Q: What does DFT (PBE) give for a (110)-oriented body-centered cubic tantalum surface (11.6 Å thick)?
A: The electronic density of states near the Fermi level (within about 0.2 eV) is 1.324 states/eV per atom.

Task: estimate the DFT (PBEsol) result for a (100)-oriented MnLiAs surface [P4/nmm, No. 129] (5.7 Å thick) (remark: not the ground state).
Answer: electronic density of states near the Fermi level (within about 0.2 eV) 0.532 states/eV per atom, spin polarization P close to the Fermi level 11.91 % and maximum site-projected spin moment 2.841 μB

Task: estimate the DFT (PBEsol) result for 211 MAX phase AlZr2C.
Answer: electronic density of states near the Fermi level (within about 0.2 eV) 0.338 states/eV per atom

Task: estimate the PBE+D3+U result for Sn3CuO4 [Pmm2, No. 25].
Answer: electronic density of states near the Fermi level (within about 0.2 eV) 0.240 states/eV per atom

Task: estimate the DFT (PBEsol) result for Au3CuSn4 [C2/m].
Answer: electronic density of states near the Fermi level (within about 0.2 eV) 0.328 states/eV per atom

Q: What does DFT (PBEsol) give for the (001) surface of Zr2Ti3N5 [C2/m] (4.9 Å film)?
A: The electronic density of states near the Fermi level (within about 0.2 eV) is 0.416 states/eV per atom.

Q: What does WC give for L12 PtFe3 [Pm-3m, No. 221]?
A: The electronic density of states near the Fermi level (within about 0.2 eV) is 1.224 states/eV per atom, the average Fermi velocity is 3.039 10⁵ m/s, the spin polarization P close to the Fermi level is -27.83 % and the maximum site-projected spin moment is 2.531 μB.
Experiment gives it an ordered moment of 2.7 μB (for Fe).

Task: estimate the DFT (PBEsol) result for NiBaS2 [P4/nmm, No. 129] (remark: doubtful).
Answer: electronic density of states near the Fermi level (within about 0.2 eV) 0.496 states/eV per atom

Task: estimate the DFT (PBE) result for a (11-20)-oriented SnInAu2Sb2 surface [R3m, No. 160] (9.7 Å thick) (remark: doubtful).
Answer: electronic density of states near the Fermi level (within about 0.2 eV) 0.490 states/eV per atom

Q: What does DFT (PBEsol) give for a (001) film of SrSnP (about 9 Å thick (on the ordered crystal's own axes))?
A: The electronic density of states near the Fermi level (within about 0.2 eV) is 0.478 states/eV per atom.

Q: What does DFT (PBE) give for a (100)-oriented NiRuTa4 surface [I422, No. 97] (12.5 Å thick)?
A: The electronic density of states near the Fermi level (within about 0.2 eV) is 1.054 states/eV per atom.

Task: estimate the DFT (PBEsol) result for ZnSnAsSb [R3m] (remark: doubtful).
Answer: electronic density of states near the Fermi level (within about 0.2 eV) 0.056 states/eV per atom

Q: What does RPBE give for a (010)-oriented NbTiO4 surface [Cmmm, No. 65] (6.8 Å thick)?
A: The electronic density of states near the Fermi level (within about 0.2 eV) is 0.678 states/eV per atom.

Q: What does DFT (r2SCAN) give for a (100)-oriented NiRuGe2 surface [P21, No. 4] (9.5 Å thick)?
A: The electronic density of states near the Fermi level (within about 0.2 eV) is 0.510 states/eV per atom.

Task: estimate the DFT (PBE) result for the (100) surface of Zr2Au [I4/mmm] (6.6 Å film).
Answer: electronic density of states near the Fermi level (within about 0.2 eV) 1.214 states/eV per atom

Task: estimate the DFT (PBE) result for the (311) face of copper (Cu) [Fm-3m, No. 225] (4.3 Å thick).
Answer: electronic density of states near the Fermi level (within about 0.2 eV) 0.298 states/eV per atom

Task: estimate the DFT (PBE) result for the (001) face of iron (Fe) [Fm-3m, No. 225] (11.9 Å thick) (remark: doubtful).
Answer: electronic density of states near the Fermi level (within about 0.2 eV) 1.917 states/eV per atom

Q: What does RPBE+D3 give for a (110)-oriented GaLiAu surface [F-43m, No. 216] (14.9 Å thick)?
A: The electronic density of states near the Fermi level (within about 0.2 eV) is 0.425 states/eV per atom.

Q: What does DFT (PBE) give for a (010)-oriented Mo2W2NbTa surface [Amm2, No. 38] (6.8 Å thick)?
A: The electronic density of states near the Fermi level (within about 0.2 eV) is 0.897 states/eV per atom.

Q: What does DFT (LDA) give for a slab model of the (010) surface of TiGeSi (slab thickness of about 8 Å, surface indexed in the ordered cell)?
A: The electronic density of states near the Fermi level (within about 0.2 eV) is 0.548 states/eV per atom.

Q: What does DFT (LDA) give for 4H-silver [P63/mmc, No. 194]?
A: The electronic density of states near the Fermi level (within about 0.2 eV) is 0.280 states/eV per atom and the average Fermi velocity is 13.50 10⁵ m/s.

Task: estimate the PBE+rVV10L result for a slab model of the (11-20) surface of yttrium diboride (YB2) (ca. 12 Å thick, outermost yttrium exchanged for lutetium).
Answer: electronic density of states near the Fermi level (within about 0.2 eV) 0.362 states/eV per atom

Task: estimate the LDA (VWN) result for a (010)-oriented CdNiPt2 surface [C2/m, No. 12] (8.3 Å thick).
Answer: electronic density of states near the Fermi level (within about 0.2 eV) 1.403 states/eV per atom

Task: estimate the DFT (PBEsol) result for a (100)-oriented NiPdGe surface [Pmn21, No. 31] (3.9 Å thick).
Answer: electronic density of states near the Fermi level (within about 0.2 eV) 0.877 states/eV per atom

Task: estimate the DFT (PBEsol) result for a slab model of the (11-20) surface of hafnium (Hf) (ca. 10 Å thick, outermost hafnium exchanged for zirconium) (remark: doubtful).
Answer: electronic density of states near the Fermi level (within about 0.2 eV) 0.867 states/eV per atom

Q: What does optB88-vdW give for a (100)-oriented alpha-ThSi2-type strontium disilicide surface (4.4 Å thick) (remark: doubtful)?
A: The electronic density of states near the Fermi level (within about 0.2 eV) is 0.694 states/eV per atom.

Task: estimate the DFT (PBEsol) result for the (001) face of gold (Au) [I4/mmm, No. 139] (5.7 Å thick) (remark: doubtful).
Answer: electronic density of states near the Fermi level (within about 0.2 eV) 0.317 states/eV per atom

Q: What does WC give for a (010)-oriented MoWGeSi3 surface [Amm2, No. 38] (4.6 Å thick)?
A: The electronic density of states near the Fermi level (within about 0.2 eV) is 0.652 states/eV per atom.

Task: estimate the revPBE result for a (001)-oriented C54 titanium digermanide surface (6.6 Å thick).
Answer: electronic density of states near the Fermi level (within about 0.2 eV) 1.036 states/eV per atom

Task: estimate the WC result for a (110)-oriented rock salt chromium nitride surface [Fm-3m, No. 225] (4.3 Å thick) (remark: not the ground state).
Answer: electronic density of states near the Fermi level (within about 0.2 eV) 0.735 states/eV per atom, spin polarization P close to the Fermi level 55.73 % and maximum site-projected spin moment 2.464 μB

Task: estimate the DFT (r2SCAN) result for PdPtGeSi [Pmn21, No. 31].
Answer: electronic density of states near the Fermi level (within about 0.2 eV) 0.233 states/eV per atom

Q: What does r2SCAN+D3(BJ)+SOC give for a slab model of the (10-10) surface of Mo3TaN4 (ca. 7 Å thick, outermost nitrogen exchanged for phosphorus)?
A: The electronic density of states near the Fermi level (within about 0.2 eV) is 0.622 states/eV per atom.